Formula	Symmetry	System	Theory	Remark	Result	observed
RhAuCd4	I422	-	LDA	-	calculated electronic band gap 0.00 eV	-
TiBi2AlO6	R3	-	PW91	-	cell volume per atom 12.0 Å³ per atom	-
HfRhGe	P-62m	at 2 GPa	LAK	-	cell volume per atom 16.7 Å³ per atom	-
Hf4Se5Te3	Cm	Cm order with 33% unlike pairs	RPBE	-	mean density of states in a window of roughly ±0.4 eV centred on EF 0.189 states/eV per atom	-
InAl3B2N6	P3m1	-	LDA	-	cell volume per atom 9.5 Å³ per atom	-
Mo2As2O	R-3m	-	PBE	-	calculated electronic band gap 0.00 eV	-
Zr3Co2Ni2Si5	Pmm2	-	r2SCAN	doubtful: it includes the strain energy of another functional's geometry	heat of formation -0.51 eV atom⁻¹	-
AlBN2	P-4m2	-1% biaxial strain in the (110) plane	r²SCAN+D3(BJ)	-	me* 0.41 m_0	-
SrHfC4	C2/m	-	PBE	-	lowest optical phonon frequency at Γ (imaginary shown as negative) 83.13 cm⁻¹	-
Ga4NPAs2	Amm2	Imm2 order with 50% unlike pairs	SCAN	doubtful: it includes the strain energy of another functional's geometry	heat of formation -0.23 eV atom⁻¹	-
NiAs-type CrTe	P63/mmc	-	r2SCAN	not the ground state	mean density of states in a window of roughly ±0.2 eV centred on EF 1.117 states/eV per atom; average vF 3.105 10⁵ m/s; max. atomic spin moment ms 3.721 μB	ordered moment 2.45 μB (NiAs type, for Cr)
GaAlNSb	R3m	-	LDA	-	cell volume per atom 17.8 Å³ per atom	-
In2Ga2Se3Te	R3m	-	optB88-vdW	doubtful: it includes the strain energy of another functional's geometry	heat of formation -0.47 eV atom⁻¹	-
Sn2GeSe6	-	sheet, +3% biaxial strain in its plane	HSE06@PBE	-	calculated electronic band gap 1.18 eV	-
PbSi2Ge3	Cm	+1.5% biaxial strain in the (100) plane	PBEsol	-	cell volume per atom 24.6 Å³ per atom	-
TiCo	Pm-3m	+1.5% biaxial strain in the (001) plane	r2SCAN	-	calculated electronic band gap 0.00 eV	unstrained TiCo (Pm-3m): band gap 0 eV (a metal, no gap)
MoGe	P2_13	+2% biaxial strain in the (001) plane	PBEsol	-	cell volume per atom 15.5 Å³ per atom	-
LaCu2AlO4	C2/m	at 10 GPa	PBEsol	-	calculated electronic band gap 1.42 eV	-
RuPt4	I4/mmm	-	PBE	-	mean density of states in a window of roughly ±0.2 eV centred on EF 1.256 states/eV per atom	-
HgS (mercury sulfide)	P3_121	-	PET-OMAD-S (machine-learned potential)	-	cell volume per atom 20.4 Å³ per atom	volume 23.55 Å³/atom (diffraction)
2H-CuAlO2	P63/mmc	-	PBEsol	-	cell volume per atom 9.9 Å³ per atom	volume 9.99 Å³/atom (diffraction)
Zr10AlGaSb6	P-31m	-	r2SCAN	-	density 7.574 g/cm3; average nearest-neighbor distance ⟨dNN⟩ 2.864 angstrom; lattice parameter a 8.685 angstrom; c-axis length 5.839 angstrom; average distance from the Sb site to its 9 nearest neighbors 3.043 angstrom	-
IrAg	P-6m2	on the lattice of CoAg	RPBE	-	mean density of states in a window of roughly ±0.2 eV centred on EF 1.272 states/eV per atom; max. atomic spin moment ms 0.000 μB	-
Au3Pd2Cu2Al2	P3m1	+0.75% uniaxial strain along [0001]	EAM (force field)	-	energy relative to the unstrained structure 0.331 meV atom⁻¹; σ (uniaxial, tension positive) 0.905 GPa	-